First-principles data

| Crystal | Space group | Functional | Cell volume per atom [Å^3/atom] | measured |
|---|---|---|---|---|
| ZnIr2Se4 | Fd-3m | PBEsol | 20.4 | - |
| CrVO4-type InPO4 | Cmcm | PBEsol | 12.2 | volume 11.75 Å³/atom (diffraction) |
| Ni3RhAs8 | P2/m | r2SCAN | 16.6 | - |
| SrCdP2O7 | P2_1/c | r2SCAN | 13.7 | - |
| Ba2ScAlSiO7 | P2_1/m | r2SCAN | 14.5 | - |
| Mg14ZnO15 | I4/m | r2SCAN+rVV10 | 9.3 | - |
| ScCuPb | P63mc | r2SCAN | 20.0 | - |
| ErRhIn5 | P4/mmm | r2SCAN | 22.5 | - |
| K4CaI6 | R-3c | r2SCAN+rVV10 | 41.5 | - |
| Yb3Si5 | P-62m | r2SCAN+rVV10 | 19.3 | - |
| SrHI | P4/nmm | vdW-DF3-opt2 | 25.2 | volume 26.91 Å³/atom (diffraction) |
| CaLuPd2 | Fm-3m | r2SCAN | 20.5 | - |
| BeTiN2 | P-3m1 | r2SCAN+rVV10 | 9.7 | - |
| YCuOSe | P4/nmm | r2SCAN+rVV10 | 16.2 | - |
| HfCoGa5 | P4/mmm | BEEF-vdW | 16.4 | - |
| BaSrZnCl6 | P2_1 | r2SCAN+rVV10 | 26.2 | - |